zinc selenate (ZnSeO₄) (No. 13), (001) facet, 9.6 Å thick film by HSE06@PBE (remark: doubtful: the cells may differ in a second way, such as a distortion that only some of them made, so their differences needn't come from the stated change) -> electron affinity (EA) 4.92 eV
HfZr₂TiN₂ (No. 38), (010) facet, 15.4 Å thick film by vdW-DF-C09 -> calculated E_g 0.00 eV
Al2SeS (R3m), sheet, 2 layers by HSE06@PBE (remark: doubtful) -> IP 6.22 eV
AlIn2Ga3Sb6 (C222) by SevenNet-0 (machine-learned potential) -> ΔH_f 0.04 eV atom⁻¹
indium bismuthide (InBi) (No. 129), (001) facet, 4.9 Å thick film by revPBE (remark: doubtful) -> density of states within about 0.2 eV of the Fermi energy 0.261 states/eV per atom
BiSbTe2 (P3m1), Mo substituting for Sb (site 3 of 3), 1 in 9 by DFT (PBE) (remark: doubtful) -> net magnetic moment of the simulation cell (spin only) 3.061 Bohr magnetons
SnPtS2Se2 (P2/m), sheet, 2 layers by PBE+D3(BJ) -> IP 5.61 eV
Sr2ZrNbO6 (P4/m) by revTPSS -> density of states within about 0.4 eV of the Fermi energy 0.225 states/eV per atom
InGa2Al2Sb5 (Imm2), (100) surface, 4.5 Å film by DFT (PBE) -> electron affinity (EA) 3.79 eV
TaMoN2 (P-3m1), neutral N vacancy, 36-atom cell by BLYP -> density of states within about 0.4 eV of the Fermi energy 0.399 states/eV per atom
zinc ferrite (ZnFe₂O₄) (No. 141) by DFT (PBEsol) -> largest atomic spin magnetic moment 3.728 Bohr magnetons; vs expt.: ZnFe2O4 (Fd-3m): ordered moment = 4 μB (for Fe, 4.2 K)
rock-salt tin selenide, (001) facet, 14.9 Å thick film by hybrid DFT (HSE06) -> electron affinity (EA) 3.73 eV; vs expt.: SnSe (orthorhombic (GeS-type, Pnma)): electron affinity = 4.03 eV ((100) face, photoemission plus optical absorption)
In5GaSe6, neutral Ga-on-Se antisite (site 5 of 6) in a sheet, 36-atom cell, from the pure elements by DFT (r2SCAN) -> formation energy E_f 3.31 eV
NiAs-type SnCu (No. 194), neutral H interstitial (Hᵢ), supercell size: 32 atoms by DFT (r2SCAN) -> density of states within about 0.4 eV of the Fermi energy 0.291 states/eV per atom
Sn2PtS3Se3 (Cm), sheet, 1 layer by DFT (PBE) (remark: doubtful: it includes the strain energy of another functional's geometry) -> ΔH_f -0.34 eV atom⁻¹
ilmenite-type LiNbO3 (R-3), (0001) surface, 14.2 Å film by optB88-vdW -> IP 6.99 eV
CoAuIn₄ (No. 166), (11-20) facet, 9.1 Å thick film by DFT (PBE) -> WF 4.22 eV
WMoGe₂Si₂ (No. 99), (110) facet, 9.3 Å thick film by DFT (LDA) -> density of states within about 0.2 eV of the Fermi energy 0.623 states/eV per atom
Sc₂AlInN₄ (No. 25), neutral In vacancy (V_In), biaxially strained by -1.6% in the (001) plane (ordered-cell indices), supercell of 32 atoms by DFT (PBEsol) (remark: doubtful: the moment doesn't fit the electron count, so bands are partly filled on this k-mesh) -> net magnetic moment of the simulation cell (spin only) 1.149 Bohr magnetons, largest atomic spin magnetic moment 0.124 Bohr magnetons
HfZr₂CN₂ (No. 156), substitutional P on the N site (P_N) (next to 3 Hf and 3 Zr), 1/8 substitution by AM05 -> density of states within about 0.4 eV of the Fermi energy 0.297 states/eV per atom
Ga₃Al₂P₂As₃ (No. 160), (11-20) facet, 8.0 Å thick film by PET-OMat-S (machine-learned potential) -> surface energy per unit area 0.65 J/m²
r-boron nitride (No. 160), freestanding sheet, 2-layer slab by DFT (LDA) -> cleaving energy 0.16 J/m²
InGaSeTe (No. 156), neutral Te vacancy (V_Te) (next to 3 Ga), 32-atom cell, chemical potentials of the pure elements by PBE+D3(BJ) -> formation energy E_f 2.57 eV
CsCl-type LiHg (No. 221), (110) facet, 9.2 Å thick film by DFT (r2SCAN) -> density of states within about 0.2 eV of the Fermi energy 0.354 states/eV per atom